## MgGeF6 (P-31c), on the lattice of MgTiF6
MN12-SX results
theoretical band-gap energy: 8.29 eV

## monoclinic AgCu (P2₁/m)
DFT-PBEsol results
compression modulus: 138 GPa

## trigonal actinium(III) oxide (P3̄m1), -2% biaxial strain in the (0001) plane
HSE06+BSE results
E_b^exc of the direct-exciton ground state: 0.487 eV
n(589 nm) with excitonic effects: 2.183

## In3GaAl2As6 (Cm), +2.4% biaxial strain in the (001) plane
DFT-r2SCAN results
electron band mass: 0.05 m₀

## triclinic C₄H₁₀N₄Se₂ (P1̄), at 4 GPa
PET-OMat-S+D3(BJ) (machine-learned potential) results
V/N: 8.6 A^3/atom

## InAs (P-6m2)
mBEEF results
electronic density of states near the Fermi level (within about 0.2 eV): 0.491 states/eV per atom

## tetragonal PdSb₃Sr (I4mm)
r²SCAN+rVV10+SOC results
electronic density of states near the Fermi level (within about 0.2 eV): 0.382 states/eV per atom

## tetragonal AuRuTi₄ (P4/mmm), +3.6% uniaxial strain along [001]
DFT (LDA) results
remark: doubtful
strain energy: 5.901 meV/atom

## trigonal Ni₂Pd₇SbSn₂ (P3̄m1), at 4 GPa
DFT-r2SCAN results
relative volume change: -2.226 %

## monoclinic cobalt disilicide (C2/m)
RPA@r²SCAN results
remark: doubtful: it includes the strain energy of another functional's geometry
E_f: -0.19 eV per atom
experiment: CoSi2 (Fm-3m): formation enthalpy -103 kJ/mol

## tetragonal Ir₂Si₂Zr (I4/mmm)
DFT-PBEsol results
elastic constant C33: 408.4 GPa
elastic constant C44: 85.43 GPa
Poisson's ratio (Voigt–Reuss–Hill average): 0.291
longitudinal sound speed in the polycrystalline material: 5.723 km/s
aggregate shear-wave velocity V_S: 3.109 km/s
Debye characteristic temperature from elastic data: 415.6 K

## orthorhombic iron disilicide, -3% biaxial strain in the (100) plane
DFT-HSE06 results
unit-cell edge length a: 9.940 Å
unit-cell edge length b: 7.421 Å
lattice parameter c: 7.496 Å
crystal density: 5.383 g/cm^3
average nearest-neighbor distance: 2.248 Å
d_min(Si–first shell): 2.243 Å
experiment: FeSi2 (Cmce): a = 9.877, b = 7.8, c = 7.832 Å (300 K, neutron powder diffraction, on the paper's own axes); unstrained FeSi2 (Cmce): density 4.93 g/cm³ (298 K, pycnometric)